With PBE0, we obtain for O(N) (next to 1 C) in MnC4N6 (space group P42/mnm) (1 in 24) (remark: not the ground state) a calculated widest gap near the Fermi level of 3.930 eV, a calculated gap between filled and empty levels of 3.930 eV and a largest spin moment on one atom of 4.445 μB. Calculations on Ge(As) in scheelite-type LaAsO4 (1 in 4) with r2SCANh yield a calculated widest gap near the Fermi level of 5.221 eV, a calculated gap between filled and empty levels of 0.000 eV, a net spin moment of the cell of 1 μB and a largest spin moment on one atom of 0.186 μB. With GW (G0W0@r2SCAN), we obtain for Li5ReN4 (space group Pmmn) a calculated widest gap near the Fermi level of 4.667 eV and a calculated gap between filled and empty levels of 4.667 eV. Calculations on V(Te)^0 (3-fold site) in beta-TeI (space group C2/m) (24-atom cell) with PBEsol yield a calculated widest gap near the Fermi level of 0.376 eV and a calculated gap between filled and empty levels of 0.376 eV. In the lab, undoped TeI (β, C2/m) shows a band gap of 0.78 eV (single crystal, thermal gap from conductivity, electrical conductivity vs temperature). Calculations on S(Se)^0 (site 1 of 7) in Zn8SSe7 (space group R3m) (48-atom cell) with HSE06 yield a calculated widest gap near the Fermi level of 2.347 eV and a calculated gap between filled and empty levels of 2.347 eV. With r2SCAN, we obtain for Mg(Pt) in PtS (space group P42/mmc) (12.5% Mg) a calculated widest gap near the Fermi level of 0.616 eV and a calculated gap between filled and empty levels of 0.616 eV. In experiments on undoped PtS (P42/mmc), the optical gap is 1.4 eV (at an unstated temperature, by diffuse reflectance). With HSE06, we obtain for Hg(Cu) in ScCuSnS3 (space group P21/m) (1 in 6) a calculated widest gap near the Fermi level of 0.624 eV and a calculated gap between filled and empty levels of 0.000 eV. Calculations on Hg2Zn6S5Se3 (space group R3m) with HSE06 yield a calculated widest gap near the Fermi level of 0.807 eV and a calculated gap between filled and empty levels of 0.807 eV. With HSE06, we obtain for Rb2PdP2 (space group Cmcm) a calculated widest gap near the Fermi level of 1.820 eV and a calculated gap between filled and empty levels of 1.820 eV. Calculations on a neutral Se vacancy (site 3 of 3) in Mo2SSe3 (space group Pmm2) (48-atom cell) with M05-2X yield a calculated widest gap near the Fermi level of 3.203 eV and a calculated gap between filled and empty levels of 3.203 eV. Calculations on O(F) in RbScHgF6 (space group P312) (16.7% O) with HSE06 yield a calculated widest gap near the Fermi level of 3.244 eV, a calculated gap between filled and empty levels of 3.244 eV, a net spin moment of the cell of 1 μB and a largest spin moment on one atom of 0.889 μB. Calculations on CsSrBr3 (space group R-3) with TASK yield a calculated widest gap near the Fermi level of 7.778 eV and a calculated gap between filled and empty levels of 7.778 eV. Calculations on In(Tl) in TlHgGaF6 (space group P312) (12.5% In) with r2SCAN yield a calculated widest gap near the Fermi level of 2.103 eV and a calculated gap between filled and empty levels of 2.103 eV. Calculations on Li2HgBr4 (space group I-42m) with optB86b-vdW yield a calculated widest gap near the Fermi level of 2.429 eV and a calculated gap between filled and empty levels of 2.429 eV. Calculations on v(O)^0 (site 2 of 4) in VP2O7 (space group P1) (40-atom cell) with RS-DDH yield a calculated widest gap near the Fermi level of 5.558 eV, a calculated gap between filled and empty levels of 5.558 eV, a net spin moment of the cell of 4 μB and a largest spin moment on one atom of 0.795 μB. With HSE06, we obtain for Pd(Ti) in karrooite (MgTi2O5) (space group Cmcm) (1 in 12) a calculated widest gap near the Fermi level of 3.583 eV and a calculated gap between filled and empty levels of 3.583 eV. As measured, undoped MgTi2O5 (Cmcm) has a band gap of 3.6 eV (298 K).